shandite-type Rh3In2S2: theory against experiment

### Lattice constant c
| source | value | notes |
|---|---|---|
| r²SCAN | 13.61 Å | calculated |
| measured | 13.581 Å | 293 K, X-ray diffraction |

### Lattice constant a
| source | value | notes |
|---|---|---|
| r²SCAN | 5.634 Å | calculated |
| measured | 5.588 Å | 293 K, X-ray diffraction |